When kesterite Cu2ZnGeSe4 is calculated with HSE06, the a is 5.640 angstrom and the c is 11.136 angstrom. When it is measured, a = 5.61 Å (X-ray diffraction).
When hcp Lu is calculated with PBE0, the a is 3.521 angstrom and the c is 5.671 angstrom. As measured, it has a = 3.5, c = 5.55 Å (hcp, 298 K).